{"compound": "MgCdZnSe₃", "space_group": "P6₃mc", "system": "pressure: 6 GPa", "method": "SCAN0", "theoretical band gap [eV]": 3.3}
{"compound": "SnO", "space_group": "Pnma", "system": "on the lattice of PbO", "method": "sX-LDA", "theoretical band gap [eV]": 1.6, "expt.": "unstrained SnO (P4/nmm): band gap = 0.7 eV (indirect, approximate)"}
{"compound": "SrNiCuAu", "space_group": "Pm", "system": "+1% biaxial strain in the (100) plane, other dimensions held", "method": "DFT-r2SCAN", "theoretical band gap [eV]": 0.0}
{"compound": "YTaO₄", "space_group": "Cmc2₁", "method": "SCAN", "theoretical band gap [eV]": 4.0, "expt.": "YTaO4 (phase not stated): optical gap = 5.1 eV (undoped, absorption and luminescence spectra)"}
{"compound": "Mo₂S₂SeTe", "space_group": "P2₁/m", "method": "DFT-HSE06", "theoretical band gap [eV]": 0.0}
{"compound": "rhombohedral KNbO3", "space_group": "R3m", "system": "+0.75% shear strain between [11-20] and [1-100]", "method": "rSCAN", "theoretical band gap [eV]": 2.9}
{"compound": "SnSi₂C₃", "space_group": "P3m1", "method": "rev-vdW-DF2", "theoretical band gap [eV]": 0.0}
{"compound": "FeCoMn", "space_group": "Pnma", "system": "+2% [010] uniaxial strain, lateral dimensions fixed", "method": "HSE12s", "theoretical band gap [eV]": 0.0}
{"compound": "Cd₃In", "space_group": "Pm3̄m", "system": "under biaxial strain of +2.4% in the (001) plane", "method": "WC", "theoretical band gap [eV]": 0.0}
{"compound": "Cs2PbCrCl6", "space_group": "Fm-3m", "system": "spins ferromagnetic", "method": "DFT-HSE06", "theoretical band gap [eV]": 0.0}
{"compound": "C₇H₃ClN₂O₂", "space_group": "P1̄", "system": "pressure: 4.5 GPa", "method": "r²SCAN+D3(BJ)-ATM", "theoretical band gap [eV]": 2.6}
{"compound": "Cu₃AuZn", "space_group": "C2/c", "method": "DFT-HSE06", "theoretical band gap [eV]": 0.0}
{"compound": "NiPd₄Se", "space_group": "C2/m", "system": "at the lattice parameters of Pd₄PtSe", "method": "DFT-HSE06", "theoretical band gap [eV]": 0.0}
{"compound": "HfZrN₂O", "space_group": "I4mm", "system": "at the lattice parameters of HfTiN₂O", "method": "DFT (LDA)", "theoretical band gap [eV]": 1.5}
{"compound": "MgPbSn₂Se₄", "space_group": "P2/m", "method": "r²SCAN0", "theoretical band gap [eV]": 0.3}
{"compound": "MnP-type NiSi", "space_group": "Pnma", "system": "+1.8% shear strain between [001] and [100]", "method": "LAK", "theoretical band gap [eV]": 0.0, "expt.": "unstrained NiSi (Pnma): band gap = 0 eV (a metal, no gap)"}
{"compound": "Na3AuS2", "space_group": "R32", "system": "on the lattice of Ag3AuS2", "method": "HSE12s", "theoretical band gap [eV]": 3.6}
{"compound": "W₄BC", "space_group": "P2/c", "system": "under biaxial strain of -1.5% in the (100) plane", "method": "DFT-PBEsol", "theoretical band gap [eV]": 0.0}
{"compound": "Na2SnCl4", "space_group": "Cmmm", "method": "DFT-HSE06", "theoretical band gap [eV]": 3.8}
{"compound": "In₃AlP₂Sb₂", "space_group": "Cm", "method": "DFT-HSE06", "theoretical band gap [eV]": 1.0}
{"compound": "Cs₂KVCl₆", "space_group": "Fm3̄m", "method": "TM", "theoretical band gap [eV]": 0.0}
{"compound": "Zr₂NiSi₃", "space_group": "P6₃/mmc", "method": "DFT-PBEsol", "theoretical band gap [eV]": 0.0}
{"compound": "Mg3CdGeO6", "space_group": "R3m", "method": "DFT (LDA)", "theoretical band gap [eV]": 0.0}
{"compound": "TlNbF8", "space_group": "Amm2", "method": "DFT-HSE06", "theoretical band gap [eV]": 3.3}
{"compound": "KNaAl₂Ge₂", "space_group": "P4mm", "system": "pressure: 2 GPa", "method": "optB86b-vdW", "theoretical band gap [eV]": 0.0}
{"compound": "KBa₂BiO₅", "space_group": "Immm", "system": "under biaxial strain of -1% in the (010) plane", "method": "LAK", "theoretical band gap [eV]": 2.0}
{"compound": "C₁₄H₁₄Cl₂N₂O₄Pt", "space_group": "C2/c", "system": "pressure: 1.5 GPa", "method": "DD-r²SCANH", "theoretical band gap [eV]": 4.8}
{"compound": "Fe2Pd3Pt2Ni", "space_group": "Amm2", "system": "-4.5% uniaxial strain along [010], other dimensions held", "method": "DFT-r2SCAN", "theoretical band gap [eV]": 0.0}
{"compound": "KLaSn₂O₆", "space_group": "P4/mmm", "method": "HSEsol", "theoretical band gap [eV]": 3.0}
{"compound": "CaZn3Se3Te", "space_group": "R3m", "method": "PBE0", "theoretical band gap [eV]": 2.4}
{"compound": "Pd₂Si", "space_group": "P6̄2m", "system": "under biaxial strain of +1% in the (101̄0) plane", "method": "r²SCAN+rVV10", "theoretical band gap [eV]": 0.0, "expt.": "unstrained Pd2Si (P-62m): band gap = 0 eV (a metal, no gap)"}
{"compound": "VPt₂S₆", "space_group": "R3̄", "system": "antiferromagnetic order between adjacent (101̄1) planes", "method": "HISS", "remark": "doubtful: the run may have ended in a false, metastable or unconverged electronic or spin state", "theoretical band gap [eV]": 0.0}